First-principles data

Crystal	Space group	Method	Mean atomic volume [Å^3/atom]	experiment
CoFr2S2	Ibam	r2SCAN+rVV10	32.2	-
Ba2PdSi3	Fmmm	r2SCAN meta-GGA	25.7	-
Sn2Mg5	Cmcm	r2SCAN meta-GGA	23.8	-
Sc2CuSe4	Fd-3m	r2SCAN meta-GGA	23.0	-
ZnK2Br3Cl	P21/m	r2SCAN+rVV10	30.8	-
SrCa6Ag2	C2/m	r2SCAN meta-GGA	36.7	-
WTa2	Cmcm	r2SCAN meta-GGA	17.2	-
indium formate (C3H3InO6)	P63	r2SCAN+rVV10	11.7	volume = 12.11 Å³/atom (298 K, diffraction)
CaBiFe2O6	I4mm	r2SCAN+U	11.8	-
AuRhBa5	C2/c	r2SCAN meta-GGA	49.0	-
PuCs4F10	I4/m	r2SCAN meta-GGA	23.0	-
TlPd6V	P4/mmm	r2SCAN meta-GGA	15.5	-